Calculated properties

At the GGA-PBEsol level, WMoO5 [C2/m, No. 12] (C2/m order with 86% unlike pairs) shows a density of states within about 0.4 eV of the Fermi energy of 0.357 states/eV per atom, a spin polarization around the Fermi energy of 6.97 %, a maximum site-projected spin moment of 0.642 μ_B and a ΔE vs. Amm2 order of 8.635 meV atom⁻¹.

Measurements on AlP (F-43m) find a band gap of 2.45 eV (300 K, indirect absorption edge). At the MS2 level, wurtzite AlP [P63mc, No. 186] shows a theoretical VBM–CBM gap of 2.4 eV.

At the GGA-PBE level, RuAs4 [P21/c] (-1% biaxial strain in the (100) plane) shows a strain energy of 2.332 meV atom⁻¹ and a direction-averaged in-plane stress σ_ip (positive for tension) of -1.902 GPa.

At the vdW-DF-C09 level, Hf2ZrSnO8 [P1] (+0.8% uniaxial strain along [001]) shows an average volume per atom of 12 Å3/atom.

Experimentally, GaP (F-43m) has a volume of 20.24 Å³/atom (diffraction). According to GGA-PBE, wurtzite GaP [P63mc, No. 186] has an average volume per atom of 21 Å3/atom.

At the r2SCAN meta-GGA level, inverse Heusler Mn2CoSi shows a magnetic moment per atom of 2.1 μB per atom.

In the lab, unstrained LiHS (Pmc21) shows a volume of 15.81 Å³/atom (diffraction). According to GGA-PBEsol, LiHS [Pmc21, No. 26] (-2% uniaxial strain along [010]) has an average volume per atom of 15 Å3/atom.

According to GGA-PBE, Ge2InTaO6 [P4/mmm, No. 123] (remark: doubtful) has a reciprocal of the direction-averaged inverse hole effective mass of 1.812 m₀.